| compound | space group | theory | cell volume per atom [Å3/atom] | experimental value |
|---|---|---|---|---|
| Y2ZnIn3 | P6_3/mmc | r2SCAN | 24.0 | - |
| MnRuAs6 | C2/m | r2SCAN | 19.6 | - |
| NiMn3Cr2(PO4)6 | P1 | r2SCAN+U | 11.5 | - |
| LaBiPuO2 | I4mm | r2SCAN | 22.4 | - |
| CaCo3Pd4O12 | Im-3 | r2SCAN+U | 10.6 | - |
| ReO3-type MoO3 | Pm-3m | r2SCAN | 13.6 | MoO3 (Pnma): volume = 12.69 Å³/atom (diffraction) |
| Nb3I7Cl | P3m1 | r2SCAN+rVV10 | 31.1 | - |
| M-type hexaferrite LaFe12O19 | - | r2SCAN+U | 10.8 | - |
| Mg2Rh5PtB2 | P4/mbm | r2SCAN | 13.2 | - |
| LiNbO3 | R3m | r2SCAN | 12.4 | LiNbO3 (R3c): volume = 10.61 Å³/atom (293 K, diffraction) |
| CrIr4Ga3 | P4/mmm | r2SCAN | 13.8 | - |
| Fe3PtAl4 | P4/mmm | r2SCAN | 12.8 | - |
| Cs2CdSnO4 | I-4 | r2SCAN | 21.2 | - |
| Rb3UPu2Se6 | C2/m | r2SCAN+rVV10 | 31.9 | - |
| LaCu4Ga | Cmmm | r2SCAN | 16.1 | - |
| La3Co4 | Immm | r2SCAN | 21.9 | - |
| Y2Rh5Sb2 | P4/mmm | r2SCAN | 19.0 | - |
| Fr2KLuCl6 | Fm-3m | r2SCAN+rVV10 | 33.4 | - |
| CoC8O4F4·4H2O | P-1 | r2SCAN+U+rVV10 | 9.2 | volume = 9.97 Å³/atom (293 K, diffraction) |
| Ca5Cu | Pmma | r2SCAN | 36.2 | - |
| Ti2TaMo | Immm | r2SCAN | 16.8 | - |
| Hf2RhGe | P21/m | r2SCAN | 18.4 | - |
| PtSiSb | Pbca | r2SCAN | 19.5 | volume = 18.99 Å³/atom (diffraction) |
| MnPd2Sn4 | R-3m | r2SCAN | 21.6 | - |
| Cu4PdS4 | I-42m | r2SCAN | 16.9 | - |
| Se | Cc | r2SCAN+rVV10 | 29.3 | Se (P21/c): volume = 28.47 Å³/atom (173 K, diffraction) |
| Ni5Pt4Au | P4/mmm | r2SCAN | 13.3 | - |
| Cu10Zn | C2/m | r2SCAN | 11.6 | - |
| Ca2MnCu3As4 | P-4m2 | r2SCAN | 18.1 | - |
| WFe3 | Fm-3m | r2SCAN | 12.5 | - |
| Fe3Pd2Pt2 | C2/m | r2SCAN | 14.1 | - |
| CsNaNbOF5 | Pbcn | r2SCAN | 17.2 | volume = 17.12 Å³/atom (153 K, diffraction) |